{"compound": "NbO6TeTl", "space_group": "Ima2, No. 46", "method": "G0W0 with the Bethe-Salpeter equation (from r²SCAN)", "lowest direct exciton energy (G0W0+BSE) [eV]": 4.17, "calculated exciton binding energy included in the optical gap [eV]": 0.73}
{"compound": "Ba2Ge2O7Zn", "space_group": "P-421m, No. 113", "method": "r2SCAN meta-GGA", "phonon thermal conductivity κ_ph in the direction where it is highest, from the Boltzmann equation with r2SCAN at 300 K [W m-1 K-1]": 2.46}
{"compound": "Ba2N", "space_group": "R-3m, No. 166", "method": "r²SCAN+rVV10", "atomic volume [A^3/atom]": 34.7, "experimental value": "volume 35.03 Å³/atom (293 K, diffraction)"}
{"compound": "AlCa3N3", "space_group": "P21/c, No. 14", "method": "HSE06 hybrid DFT", "lattice thermal conductivity along the most conductive direction at 300 K from the Boltzmann transport equation with HSE06 [W m-1 K-1]": 3.42}
{"compound": "Ge2O7Sr3", "space_group": "I4/mmm, No. 139", "method": "G0W0 with spin-orbit coupling", "calculated electronic band gap [eV]": 4.01}
{"compound": "GeMgO6Te", "space_group": "P42nm, No. 102", "method": "r2SCAN meta-GGA", "electronic contribution to the dielectric constant from r2SCAN": 3.89}
{"compound": "Rh3In2S2", "space_group": "R-3m", "method": "r2SCAN meta-GGA", "spin polarization of the current (negative for minority spin) [%]": 0.00, "minimum plasma frequency over all directions [eV]": 3.04, "maximum plasma frequency over all directions [eV]": 3.07, "resistivity–mean free path product [10⁻¹⁶ Ω m²]": 20.4, "best-axis resistivity scaling figure of merit ρ_0 × λ [10⁻¹⁶ Ω m²]": 20.1, "ρλ figure of merit along the least favorable axis [10⁻¹⁶ Ω m²]": 20.5}
{"compound": "AlInSb2", "space_group": "P-4m2, No. 115", "method": "HSE06 hybrid DFT", "calculated minimum direct energy gap [eV]": 1.20, "calculated band gap with SOC [eV]": 0.96, "mass density [g/cc]": 4.99, "energy relative to the most stable decomposition products [meV/atom]": 10}
{"compound": "Nb2PtTe6", "space_group": "C2/m, No. 12", "method": "optB86b-vdW", "heat of formation [eV per atom]": -0.40}
{"compound": "AsGeLa4Te2", "space_group": "P2/m, No. 10", "method": "r2SCAN meta-GGA", "heat of formation [eV per atom]": -1.72}
{"compound": "HNSr2", "space_group": "R-3m, No. 166", "method": "r²SCANh", "net spin moment [μ_B/atom]": 0.00}
{"compound": "B2FeRh3Ru2Ti2", "space_group": "Pbam, No. 55", "method": "Meep, on r²SCAN", "wire grid polarizer contrast ratio at 365 nm [dB]": 38.1, "transmission of the wire grid at 365 nm [%]": 67}
{"compound": "B4HfHo(10-13)", "space_group": "P6/mmm, No. 191", "method": "r2SCAN meta-GGA", "surface energy [J m⁻²]": 2.77}
{"compound": "AsGd2O5", "space_group": "P4/n, No. 85", "method": "Boltzmann equation in the hybrid HSE06", "remark": "without scattering by spins", "lattice thermal conductivity anisotropy ratio κ_max/κ_min at 300 K (BTE, HSE06)": 1.18, "lattice contribution to the thermal conductivity at 300 K, minimized over direction (Boltzmann equation, HSE06 hybrid functional) [W m-1 K-1]": 3.84, "HSE06 lattice thermal conductivity κ_lat at 300 K, averaged over x, y and z [W m-1 K-1]": 4.07}
{"compound": "LaBiO4", "space_group": "C2/c", "method": "r²SCAN's bands fitted to HSE06's (with spin-orbit coupling)", "HSE06+SOC band gap of the bands used [eV]": 2.71}
{"compound": "LaO6RhTe", "space_group": "P-31c, No. 163", "method": "strained cells' levels (r²SCAN, without spin-orbit coupling)", "deformation potential Ξ of the conduction band [eV]": 4.3}
{"compound": "HISSr", "space_group": "P63mc, No. 186", "method": "r²SCAN+rVV10", "mass density [g/cc]": 3.51, "energy relative to the most stable decomposition products [meV/atom]": -3, "cohesive energy [eV per atom]": 3.63}
{"compound": "MgMnTe2", "space_group": "I-42d, No. 122", "method": "r²SCAN, for one domain at 0 K", "abs(d_33) [pC/N]": 0.0}
{"compound": "HfZn4", "space_group": "Imma, No. 74", "method": "r2SCAN meta-GGA", "mass density [g/cc]": 9.37, "energy relative to the most stable decomposition products [meV/atom]": 34, "cohesive energy [eV per atom]": 2.63, "total density of states (TDOS) at E_F [per eV per atom]": 0.41}
{"compound": "C4H7AsO2S2", "space_group": "Fdd2, No. 43", "method": "r²SCAN+rVV10", "net spin moment [μ_B/atom]": 0.00}
{"compound": "Hf5MgN6", "space_group": "C2/m, No. 12", "method": "r²SCAN, for the best-conducting or the mean polarisation", "lowest plasmon energy for the electric field along the most conductive direction or averaged over directions [eV]": 2.98}
{"compound": "Te4Zr(110)", "space_group": "P4/mcc, No. 124", "method": "r²SCAN+rVV10", "surface energy [J m⁻²]": 0.28}
{"compound": "pyrochlore La2O7Zr2", "method": "Meep, on r²SCAN with the gap of HSE06", "flat-lens zone efficiency at λ = 365 nm [%]": 65.1}
{"compound": "Cd2HgO3", "space_group": "C2/m, No. 12", "system": "temperature: 300", "method": "Boltzmann equation in r²SCAN", "r2SCAN direction-averaged lattice thermal conductivity κ_L at 300 K [W m-1 K-1]": 5.59, "r2SCAN BTE phonon thermal conductivity κ_ph in the direction of poorest heat conduction at 300 K [W m-1 K-1]": 4.35, "max/min LTC anisotropy at 300 K (DFT-r2SCAN + BTE)": 1.67, "mean phonon Γ/ω (r2SCAN, 300 K) [%]": 4.2, "relative coherence contribution to the lattice thermal conductivity at 300 K (BTE, r2SCAN) [%]": 4.79}
{"compound": "CsPrS2", "space_group": "P63/mmc, No. 194", "method": "r²SCAN+rVV10", "heat of formation [eV per atom]": -2.12}
{"compound": "O9Ta3Y", "space_group": "P21/m, No. 11", "method": "MS2", "net spin moment [μ_B/atom]": 0.00}
{"compound": "As2Mg2Zn", "space_group": "P3m1, No. 156", "system": "temperature: 300", "method": "HSE06 hybrid DFT", "lattice thermal conductivity along the most conductive direction at 300 K from the Boltzmann transport equation with HSE06 [W m-1 K-1]": 1.99, "average lattice thermal conductivity without isotope scattering at 300 K from the Boltzmann transport equation using HSE06 [W m-1 K-1]": 1.75, "τ_4ph⁻¹/τ_tot⁻¹ for heat-carrying phonons at T = 300 K (HSE06, Boltzmann equation) [%]": 11.9, "κ-weighted median phonon MFP (HSE06, BTE, 300 K) [nm]": 7.7, "a-axis lattice thermal conductivity at 300 K (BTE, HSE06) [W m-1 K-1]": 1.99, "HSE06 phonon thermal conductivity in the b direction at 300 K from Boltzmann transport theory [W m-1 K-1]": 1.99}
{"compound": "chalcopyrite AgInTe2", "system": "temperature: 300", "method": "Boltzmann equation in the hybrid HSE06", "average lattice thermal conductivity at 300 K from the Boltzmann transport equation (HSE06) [W m-1 K-1]": 2.36, "lattice contribution to the thermal conductivity at 300 K, minimized over direction (Boltzmann equation, HSE06 hybrid functional) [W m-1 K-1]": 2.32, "lattice thermal conductivity anisotropy ratio κ_max/κ_min at 300 K (BTE, HSE06)": 1.05, "average phonon broadening relative to mode frequency at 300 K from the BTE with the HSE06 hybrid functional [%]": 4.15, "coherence fraction κ_C/κ_L at 300 K (HSE06, BTE) [%]": 3.55, "experimental value": "thermal conductivity 0.8 W/(m K) (chalcopyrite, polycrystal, total thermal conductivity)"}
{"compound": "huntite-type B4Ga3O12Y", "space_group": "R32, No. 155", "system": "element: O, site: O2", "method": "BSE on r²SCAN", "BSE core-exciton binding energy of the first O K-edge peak [eV]": 0.6, "X-ray linear dichroism (XLD) at the oxygen K edge [Mb]": 2.70}
{"compound": "Ruddlesden-Popper Ba2O4Zr", "space_group": "I4/mmm, No. 139", "method": "HSE06 hybrid DFT", "remark": "with a line 95% as strong at 322 cm⁻¹", "strongest IR peak position in HSE06 [cm-1]": 225}
{"compound": "CoFeHo", "space_group": "Imma, No. 74", "method": "r²SCAN+rVV10", "remark": "4f moments left out", "highest magnetic moment on any atom [Bohr magnetons]": 2.65, "net magnetization [T]": 0.78, "spin polarization ratio at the Fermi energy (absolute value) [%]": 40, "energy advantage of parallel spin alignment over the best alternative arrangement [meV per magnetic atom]": 132}
{"compound": "O4SnV", "space_group": "Cmmm, No. 65", "method": "HSE06 hybrid DFT", "κ-weighted median phonon MFP (HSE06, BTE, 300 K) [nm]": 24.4, "τ_4ph⁻¹/τ_tot⁻¹ for heat-carrying phonons at T = 300 K (HSE06, Boltzmann equation) [%]": 8.3, "ratio of polycrystalline to single-crystal lattice thermal conductivity for 50 nm grains at 300 K in HSE06 [%]": 58.7}